Task: estimate the PET-MAD-S 1.6 (machine-learned potential) result for YInN$_{2}$ in P4/mmm (+2% [110] uniaxial strain).
Answer: volume 13.9 A^3/atom

Q: What does PBEsol give for Ta$_{3}$AlC$_{2}$ MAX phase ((0001) in-plane biaxial strain of +3.6%)?
A: The volume is 13.6 A^3/atom.
In the lab, unstrained Ta3AlC2 (P63/mmc) shows a volume of 13.18 Å³/atom (293 K, diffraction).

Task: estimate the PBEsol result for CdZn$_{3}$Te$_{4}$ in P-43m.
Answer: volume 29.5 A^3/atom

Task: estimate the r²SCAN result for α-HGaO2 in Pnma.
Answer: volume 8.2 A^3/atom
When HGaO2 (Pnma) is measured, the volume is 8.19 Å³/atom (diffraction).

Task: estimate the PBE+D3(BJ) result for AlBNSb in Pmm2 (at 3 GPa).
Answer: volume 14.8 A^3/atom

Q: What does PBEsol give for Ge$_{2}$Bi$_{2}$SeTe$_{4}$ in Cm ((001) in-plane biaxial strain of +3%)?
A: The volume is 31.9 A^3/atom.

Q: What does PET-MAD-S 1.6 (machine-learned potential) give for HfZr$_{3}$S$_{8}$ in P-4m2 (1.5 GPa)?
A: The volume is 20.7 A^3/atom.

Task: estimate the PBE result for Sr$_{2}$HfTiO$_{6}$ in P4/mmm (P4/mmm atomic arrangement with 33% mixed pairs).
Answer: volume 13.3 A^3/atom

Q: What does PBEsol give for Mo$_{2}$GaC MAX phase ((0001) in-plane biaxial strain of -2.4%)?
A: The volume is 12.7 A^3/atom.

Task: estimate the SevenNet-0 (machine-learned potential) result for Au$_{3}$Ag$_{4}$In$_{5}$ in Cm ((010) in-plane biaxial strain of -2.25%).
Answer: volume 20.7 A^3/atom

Task: estimate the rev-vdW-DF2 result for GaSBr in Pmmn.
Answer: volume 23.1 A^3/atom

Q: What does SevenNet-0 (machine-learned potential) give for La2Pt2GaAs in Imm2?
A: The volume is 23.1 A^3/atom.

Task: estimate the PBEsol result for ThAu$_{2}$Al$_{2}$ in P4/nmm ((110) in-plane biaxial strain of +0.75%).
Answer: volume 19.9 A^3/atom

Task: estimate the MACE-MPA-0 (machine-learned potential) result for NbWV2O8 in P2/m (remark: doubtful: it relaxed to a cell whose proportions differ from the given one's by over 8%).
Answer: volume 11.6 A^3/atom

Q: What does PBEsol give for Zn$_{4}$SnSiO$_{8}$ in I-4?
A: The volume is 12.3 A^3/atom.

Q: What does LDA give for CoAg$_{3}$Cu$_{2}$Sn$_{6}$ in P-3m1?
A: The volume is 19.3 A^3/atom.

Task: estimate the PBEsol result for Ti$_{2}$Ga$_{2}$SnGe in P4mm (-0.5% [110] uniaxial strain).
Answer: volume 17.5 A^3/atom

Q: What does LDA give for ScGe$_{2}$GaTe$_{5}$ in P3m1?
A: The volume is 26.1 A^3/atom.

Task: estimate the PBEsol result for BiFeO$_{3}$ in R3c (remark: not the ground state).
Answer: volume 11.5 A^3/atom
Experimentally, it has a volume of 12.46 Å³/atom (298 K, diffraction).

Q: What does PBE+D3(BJ) give for HfTiCl8 in P2?
A: The volume is 26.1 A^3/atom.

Task: estimate the SevenNet-0 (machine-learned potential) result for Ga2BiAlO6 in Cm.
Answer: volume 12.4 A^3/atom

Task: estimate the PET-MAD-S 1.6 (machine-learned potential) result for CdZnO2 in P-4m2 (+0.75% uniaxial strain along [100]).
Answer: volume 13.8 A^3/atom

Q: What does PBE give for Mg$_{2}$TiSiO$_{6}$ in R3?
A: The volume is 9.7 A^3/atom.

Q: What does CHGNet 0.3.0 (machine-learned potential) give for HfSnS$_{4}$ in Cmmm?
A: The volume is 23.3 A^3/atom.